Simulation summary

Task: estimate the HSE06@PBE result for SnGeO4 (I-4) (on the lattice of SnSiO4).
Answer: calculated direct band gap 4.546 eV

Task: estimate the GLLB-SC result for BaSrHfZrO6 (F-43m).
Answer: calculated direct band gap 6.478 eV

Task: estimate the r²SCAN result for PbFCl-type BaFCl (+2.4% biaxial strain in the (001) plane, other dimensions held).
Answer: calculated direct band gap 6.075 eV

Q: What does PBE give for fluorite magnesium difluoride (Fm-3m)?
A: The calculated direct band gap is 6.862 eV.
Experiment gives MgF2 (P42/mnm) a band gap of 12.0 eV.

Task: estimate the HSE03 result for SrCd2As2 (strontium cadmium arsenide) (P-3m1).
Answer: calculated direct band gap 0.673 eV

Task: estimate the PBE result for defect chalcopyrite cadmium indium selenide (I-4).
Answer: calculated direct band gap 0.963 eV
In the lab, it shows a smallest direct gap of 1.49 eV (β, absorption edge).

Q: What does PBE give for wurtzite cadmium(II) selenide?
A: The calculated direct band gap is 0.728 eV.
Measurements on it find a band gap of 1.74 eV (300 K).

Task: estimate the PBEsol+D3(BJ) result for zinc-blende ZnSe.
Answer: calculated direct band gap 1.369 eV
Measurements on ZnSe (F-43m) find a band gap of 2.7 eV (bulk).

Q: What does PBE give for MgZnO2 (Pmn21) (-0.8% biaxial strain in the (001) plane)?
A: The calculated direct band gap is 1.786 eV.
When MgZnO2 (alloy, P63mc) is measured, the band gap is 4.5 eV (film).

Task: estimate the LDA (VWN) result for MgSnS2 (magnesium tin sulfide) (P4mm).
Answer: calculated direct band gap 1.111 eV

Task: estimate the GW (G0W0@PBEsol) result for Ga2PAs (P3m1) (at 4.5 GPa).
Answer: calculated direct band gap 1.729 eV
As measured, GaP0.5As0.5 (alloy, F-43m) has a smallest direct gap of 2.04 eV (polycrystal, 1e+17 carriers per cm³, 300 K, electroreflectance).

Q: What does GFN1-xTB (tight binding) give for rock-salt carborundum (Fm-3m)?
A: The calculated direct band gap is 6.025 eV.
As measured, SiC (3C, F-43m) has a smallest direct gap of 6.0 eV (298 K).

Task: estimate the r²SCAN result for zinc-blende gallium monophosphide.
Answer: calculated direct band gap 2.354 eV
In experiments on it, the smallest direct gap is 2.8 eV (zincblende, 0 K).

Task: estimate the r2SCAN0 result for monteponite (cadmium monoxide).
Answer: calculated direct band gap 2.976 eV
As measured, CdO (Fm-3m) has a smallest direct gap of 2.29 eV (polycrystal, Burstein-shifted, degenerate n-type, 0.9-1.6e20 electrons per cm3, photocurrent quantum-yield spectra).

Q: What does GW (G0W0@LDA) give for carobbiite (potassium fluoride) (+1% uniaxial strain along [001])?
A: The calculated direct band gap is 10.16 eV.
In experiments on unstrained KF (Fm-3m), the band gap is 10.8 eV.

Q: What does GW (G0W0@PBE) give for Pb2Bi2Se5 (lead bismuth selenide) (P-3m1)?
A: The calculated direct band gap is 0.596 eV.

Q: What does HSE06 give for Ce2ZrO6 (cerium zirconium oxide) (P-3m1) (+1.6% biaxial strain in the (0001) plane, other dimensions held)?
A: The calculated direct band gap is 3.178 eV.

Q: What does HSE06@PBE give for potassium hexafluorobismuthate(V) (KBiF6) (P42/mcm) (at 2 GPa)?
A: The calculated direct band gap is 5.249 eV.

Q: What does LDA give for Li2TaSbO6 (R3)?
A: The calculated direct band gap is 3.480 eV.

Q: What does HSE06@PBE give for Sn2HfGeP4 (Cm)?
A: The calculated direct band gap is 1.242 eV.

Task: estimate the optB88-vdW result for CdSnO2 (cadmium tin oxide) (P21/m) (at 2 GPa).
Answer: calculated direct band gap 1.034 eV

Task: estimate the PBE0@PBE result for Ge2SiN4 (Cc) (-4.5% biaxial strain in the (010) plane).
Answer: calculated direct band gap 4.956 eV

Q: What does PBE+D3(BJ) give for lithium tetrachlorogallate (LiGaCl4) (C2/m) (+3% uniaxial strain along [010], other dimensions held)?
A: The calculated direct band gap is 3.166 eV.

Task: estimate the HSE06@PBE result for spinel MgLu2S4 (started as Fd-3m).
Answer: calculated direct band gap 2.942 eV

Q: What does GLLB-SC give for an atomically thin sheet of dibismuth triselenide (Bi2Se3)?
A: The calculated direct band gap is 2.121 eV.

Q: What does PBE+D3(BJ) give for orthorhombic MgGeN2 (Pna21)?
A: The calculated direct band gap is 2.701 eV.
In experiments on MgGeN2 (Pna21), the band gap is 4.28 eV (film, optical transmittance).

Task: estimate the PBE+D3(BJ) result for InGaAlAs3 (indium gallium aluminum arsenide) (Imm2) (-0.5% uniaxial strain along [010]).
Answer: calculated direct band gap 0.255 eV

Q: What does PBEsol give for Ga2Al2GeO8 (C2/m)?
A: The calculated direct band gap is 3.024 eV.

Q: What does WC give for rock-salt silver monobromide?
A: The calculated direct band gap is 2.260 eV.
In experiments on AgBr (phase not stated), the smallest direct gap is 4.44 eV (4.2 K, exciton peak plus binding energy, optical absorption).

Task: estimate the LDA result for tetragonal germanium disulphide (I-42d) (-1% biaxial strain in the (110) plane).
Answer: calculated direct band gap 2.559 eV

Task: estimate the PBEsol result for InGaAlP3 (indium gallium aluminum phosphide) (P3m1) (+1.5% biaxial strain in the (11-20) plane).
Answer: calculated direct band gap 1.007 eV

Q: What does PBE0@PBE give for WMoSe4 (tungsten molybdenum selenide) (P-6m2) (-0.8% biaxial strain in the (0001) plane)?
A: The calculated direct band gap is 2.743 eV.
Experimentally, unstrained WMoSe4 (alloy, P63/mmc) has a smallest direct gap of 1.6 eV (80 K, reflectance).